DFT results

Crystal, Symmetry, Case, Functional, Remark, Result, expt.
SrAgCuGe2, I-4m2, -, PET-OMAD-S (machine-learned potential), -, incompressibility 71 GPa, -
ScZn2, No. 189, -, HSE06, without LO-TO splitting, highest-frequency Γ mode without LO–TO splitting 239 1/cm, -
Cs2NaAlF6, Fm-3m, -, HSE06, doubtful: it includes the strain energy of another functional's geometry, E_form -3.27 eV atom⁻¹, -
Cu2HgIn2Se4S, No. 8, -, HSE06, -, hole conductivity effective mass (directional harmonic mean) 0.234 m_0; ΔE_mix vs. Cm Cu2HgIn2S5 and Cm Cu2HgIn2Se5 1.437 meV per atom, -
LuCuSi, No. 186, "biaxial ε∥ = +2%, (0001) plane", WC, -, calculated band-gap energy 0.00 eV, -
ZrHfSe2Te2, No. 10, -, vdW-DF3-opt2, -, electronic DOS in a window of about ±0.2 eV centered on the Fermi energy 0.165 states/eV per atom, -
ZrHf3C4, No. 47, in the unit cell of ZrNb3C4, OFR2, -, electronic DOS in a window of about ±0.2 eV centered on the Fermi energy 0.130 states/eV per atom, -
GaAl3N4, No. 38, "-1.5% (001) biaxial strain, out-of-plane dimension fixed", WC, -, calculated band-gap energy 3.10 eV, "Al0.75Ga0.25N (alloy, wurtzite, P63mc): band gap = 5.25 eV (film, 300 K, deep-UV photoluminescence)"
ScIr2Ga2, No. 139, -, MACE-MPA-0 (machine-learned potential), -, c44 28.10 GPa; Poisson's ratio (Hill) 0.374; longitudinal acoustic velocity (polycrystalline average) 4.195 km/s; transverse wave speed cT in a polycrystalline solid 1.880 km/s; Debye temperature ΘD from the average sound velocity 244.3 K, -
Zr4NiCu, No. 65, -, HSE06, -, V/N 19.0 A^3/atom, -
palladium silicide, No. 189, -, PET-OMat-S (machine-learned potential), -, E_form -0.69 eV atom⁻¹, formation enthalpy = -240 kJ/mol (298 K)
InAl5As3P3, No. 156, -, HSE06, -, me* 0.32 m_0, -
LaAlTa2O8, No. 44, -, HSE06, -, calculated band-gap energy 4.58 eV, -
CuCoZnGa, F-43m, -, MS-PBEl, -, magnetization M 0.36 Bohr magnetons per atom, -
As4Se4Br3Cl, No. 8, in the unit cell of Sb4Se4Br3Cl, rVV10, -, lowest ω_opt(Γ) (< 0 if imaginary) -42.17 1/cm, -
CuAg2C3N3Se2S, No. 8, -, r2SCAN+D4, -, calculated band-gap energy 2.16 eV, -
W6PtGa, No. 200, -, r2SCAN, -, e-ph coupling constant 0.319; electron mean free path λ (300 K) 5.927 nm, -
NiCu2Al3, No. 65, -, r2SCAN, -, electronic DOS in a window of about ±0.2 eV centered on the Fermi energy 0.186 states/eV per atom; (ρλ)_avg over directions 12.51 10⁻¹⁶ Ω m², -
InAl2PAs2, No. 44, pressure: 0.5 GPa, LDA, -, V/N 22.9 A^3/atom, -
InAl6N7, No. 160, +1% uniaxial strain parallel to [0001], HSE06, -, calculated Eg^dir 2.416 eV, -
Ba2AgSb, No. 225, in the unit cell of Ca2AgSb, TASK, -, calculated Eg^dir 0.785 eV, -
BaCdGa2Al, I-4m2, -, PET-MAD-S 1.6 (machine-learned potential), -, shear modulus (VRH average) 35.05 GPa; aggregate Young's modulus Y (VRH) 85.19 GPa; c11 91.80 GPa; c12 22.00 GPa; c13 35.03 GPa; c33 80.77 GPa, -
MgCdZnO3, No. 156, -, PBEsol0, -, calculated band-gap energy 2.61 eV, -
TaW2C2, No. 71, -, SevenNet-l3i5 (machine-learned potential), -, incompressibility 291 GPa, -
Zr3Ga, No. 194, -, HSE06, -, V/N 20.7 A^3/atom, -
Ge2Nb4GaSiSb4, No. 121, -, PBEsol, -, E_form -0.44 eV atom⁻¹, -
Ir5Pt3, No. 123, in the unit cell of Ir5Rh3, SevenNet-l3i5 (machine-learned potential), without LO-TO splitting, highest-frequency Γ mode without LO–TO splitting 187 1/cm, -
2H-tantalum disulfide, -, +3% uniaxial strain parallel to [1-100], rev-vdW-DF2, -, calculated band-gap energy 0.00 eV, -
Mo2TiSi3, No. 38, +1.5% uniaxial strain parallel to [010], r2SCAN, -, unit-cell parameter a 4.544 angstrom; length of lattice vector b 4.639 angstrom; lattice parameter c 8.149 angstrom; D_calc 6.265 g/cm^3; avg. NN distance rNN 2.620 angstrom; minimum first-shell coordination distance d_min of Mo 2.601 angstrom, -
HfNbNi, No. 46, in the unit cell of TaNbNi, SCAN, -, electronic DOS in a window of about ±0.2 eV centered on the Fermi energy 0.935 states/eV per atom, -
In2Al3As3Sb2, No. 44, -, PBEsol, -, me* 0.05 m_0, -
BaSr3Bi2O, Immm, -, HSE12+SOC, -, incompressibility 39 GPa, -